First-principles data

Zr3NbTi2Ge4 (Amm2) / SCAN / reflectance at 589 nm: 49.88 % / refractive index at 589 nm: 3.455 / extinction coefficient at 589 nm: 2.780 / refractive index at 193 nm: 2.009 / extinction coefficient at 193 nm: 2.775
KLiCrO4 (I-4), +1% biaxial strain in the (001) plane / r2SCAN / volume: 17.5 Å³/atom; vs expt.: unstrained KLiCrO4 (Pna21): volume = 15.01 Å³/atom (diffraction)
Ti2Co (I4/mmm), +2.4% uniaxial strain along [110] / r2SCAN-L / net moment: 0.15 μB/atom
Ag2PdSe2 (Immm) / r2SCAN / energy of formation: -0.13 eV/atom
Ga8Si3GeO4 (C2), +1.5% biaxial strain in the (100) plane / r2SCAN / volume: 17.0 Å³/atom
ScAl3N4 (R3m), -1.5% biaxial strain in the (11-20) plane / AK13 (remark: doubtful) / hole mass (harmonic mean over directions): 1.229 m_e
Rb3K2LiP2 (R-3m) / HSE06 / theoretical band gap: 1.39 eV
MoP2 (Cmc21) / r2SCAN / bulk modulus: 182 GPa; vs expt.: bulk modulus = 238 GPa (equation-of-state fit to compression data)
Pd2AuTe6 (P-31m), -2.4% biaxial strain in the (0001) plane / vdW-DF / theoretical band gap: 0.00 eV
Zn6Se5Te (P-3m1) / PET-MAD-S 1.6 (machine-learned potential) / lowest optical phonon at the zone centre (negative if imaginary): -48.84 cm⁻¹
Rb2PbTe2 (Ibam) / PET-OMAD-S (machine-learned potential) / energy of formation: -0.73 eV/atom
Ga3Sb2 (R-3m) / PBEsol / energy of formation: 0.05 eV/atom
Hf8Ni4As3P (Cm), +1.5% biaxial strain in the (001) plane / HSE06 / density of states within about 0.4 eV of the Fermi level: 0.467 states/eV per atom
CdHgZnSe3 (P3m1) / PBEsol (remark: without LO-TO splitting) / top optical phonon: 214 cm-1
Ni5GaP (P4/mmm) / PBEsol / volume: 11.2 Å³/atom
ZrGeO4 (P4/nbm) / rigid-ion Morse (force field) / volume: 10.4 Å³/atom; vs expt.: ZrGeO4 (I41/a): volume = 10.41 Å³/atom (diffraction)
ZnS (P42/mnm) / HSE06 / theoretical band gap: 3.44 eV; vs expt.: ZnS (phase not stated): band gap = 3.6 eV (300 K)
K2MnCl4Br2 (I4/mmm), -1.2% uniaxial strain along [001] / r2SCAN / net moment: 0.33 μB/atom
Sr2PbO2S2 (C2/m) / r2SCAN / elastic Debye temperature: 266.4 K
NbMn2Fe (P4/mmm) / r2SCAN (remark: doubtful: it relaxed to a cell whose proportions differ from the given one's by over 8%) / elastic constant C12: 109.6 GPa / elastic constant C13: 72.96 GPa / elastic constant C33: 253.4 GPa / elastic constant C44: 44.19 GPa / largest spin moment on one atom: 3.089 μB / orbital moment of the most magnetic element: 0.045 μB
TaSiC2 (P3m1) / TPSS / density of states within about 0.4 eV of the Fermi level: 0.321 states/eV per atom
Pb2CdSnTe4 (Imma), Imma order with 62% unlike pairs / PET-OMat-S (machine-learned potential) / bulk modulus: 40 GPa
LaRuSbO6 (P312) / PBEsol / volume: 13.7 Å³/atom
Mo3V2 (P4/mmm), on the lattice of Mo3Cr2 / BEEF-vdW / density of states within about 0.2 eV of the Fermi level: 0.644 states/eV per atom
BaNiO2 (P3121), spins up-up-down / LDA+U / largest spin moment on one atom: 1.536 μB
Sr2SnO4 (P42/ncm), +0.5% uniaxial strain along [001] / rigid-ion Morse (force field) (remark: doubtful) / volume: 15.1 Å³/atom
Co4PdCu (Cm) / r2SCAN / net moment: 1.30 μB/atom
Sb4Te3 (R-3m), -1.5% uniaxial strain along [11-20] / r2SCAN+D4 / volume: 32.3 Å³/atom
RbLiTeBr4Cl2 (C2), on the lattice of CsLiTeBr4Cl2 / MACE-MPA-0+D3(BJ) (machine-learned potential) / bulk modulus: 8 GPa
TiRuRhTl (F-43m) / r2SCAN / elastic constant C44: 85.26 GPa / Poisson's ratio (Hill average): 0.331 / longitudinal speed of sound in a polycrystal: 5.033 km/s / transverse speed of sound in a polycrystal: 2.531 km/s / elastic Debye temperature: 336.2 K
HgZn6S7 (R3m) / PET-MAD-S 1.6 (machine-learned potential) / bulk modulus: 71 GPa
CoBiO (R-3m) / GAM / theoretical band gap: 0.00 eV